Simulation summary

orthorhombic palladium disulfide by optB86b-vdW => volume 19.1 Å³ per atom [measured: volume = 18.99 Å³/atom (diffraction)]
NaBiSe2 (space group R-3m), (10-14) surface by the study of adsorption in HSE06 (starting from r²SCAN+rVV10's structures) => adsorption energy of CO by HSE06 -0.14 eV
Ba4 O9 Pt3 (space group P1, No. 1) by HSE06 hybrid DFT => computed band gap 3.40 eV
beta-copper(II) selenide by r2SCAN meta-GGA => net magnetic moment 0.00 μB per atom